PBE0-1/3 gives P_N in HfLaNO₂ (I2₁2₁2₁, orthorhombic) (1 in every 6 substituted) a theoretical widest gap in the density of states around EF of 4.012 eV and a theoretical highest occupied to lowest unoccupied eigenvalue gap of 4.012 eV. Experimentally, undoped HfLaNO2 (Pnma) has a band gap of 3.35 eV.
TPSSh predicts that Ag₂BeGeS₄ (I4̄, tetragonal) has a theoretical widest gap in the density of states around EF of 2.417 eV and a theoretical highest occupied to lowest unoccupied eigenvalue gap of 2.417 eV.
HISS predicts that Ge substituting for Si (site 1 of 3) in TiSi6C7 (Imm2) (16.7% Ge) has a theoretical widest gap in the density of states around EF of 2.260 eV and a theoretical highest occupied to lowest unoccupied eigenvalue gap of 2.260 eV.
HSE06 predicts that P_S (site 3 of 4) in AgRb₂AsS₄ (P1̄, triclinic) (1 in every 16 substituted) has a theoretical widest gap in the density of states around EF of 1.263 eV, a theoretical highest occupied to lowest unoccupied eigenvalue gap of 1.263 eV, a net spin magnetisation per cell of 1 Bohr magnetons and a maximum site-projected spin moment of 0.345 Bohr magnetons.